Calculated properties

## BaZrO3 (space group I4/mcm), -3% biaxial strain in the (001) plane
rigid-ion Morse (force field) results
volume: 14.1 Å³ per atom
measured: unstrained BaZrO3 (Pm-3m): volume 14.73 Å³/atom (diffraction)

## rhombohedral SrCaS2 (space group R-3m), +1% biaxial strain in the (10-10) plane
AM05 results
volume: 25.2 Å³ per atom

## cubic HfRhCuAl (space group F-43m)
r2SCAN+SOC results
volume: 15.1 Å³ per atom

## trigonal silver aluminum selenide (space group P3m1), -1.5% biaxial strain in the (0001) plane
LDA results
volume: 20.0 Å³ per atom
measured: unstrained AgAlSe2 (I-42d): volume 23.83 Å³/atom (diffraction)

## trigonal TaNb2Si3C6 (space group P3m1)
r2SCAN results
volume: 12.2 Å³ per atom

## Ba4SrO5 (space group I4/m)
PET-MAD-S 1.6 (machine-learned potential) results
volume: 20.4 Å³ per atom

## gamma-copper(I) iodide (space group F-43m), at 2 GPa
r2SCAN+D3(BJ) results
volume: 25.7 Å³ per atom
measured: CuI (F-43m) at ambient pressure: volume 29.08 Å³/atom (diffraction)

## monoclinic ZrTi3Si4 (space group Cm), +2% uniaxial strain along [100]
MACE-MPA-0 (machine-learned potential) results
volume: 15.7 Å³ per atom

## tetragonal Tl2CdSnTe4 (space group I-42m)
PBEsol results
volume: 40.8 Å³ per atom

## tetragonal SiGe9 (space group I-4m2), -1.6% uniaxial strain along [110]
GFN1-xTB (tight binding) results
volume: 24.0 Å³ per atom

## cubic TiV2Ru (space group F-43m)
PET-MAD-S 1.6 (machine-learned potential) results
volume: 14.0 Å³ per atom

## tetragonal Mg5Ni (space group P4/mmm)
EAM (force field) results
remark: doubtful: it relaxed to a cell whose proportions differ from the given one's by over 8%
volume: 20.8 Å³ per atom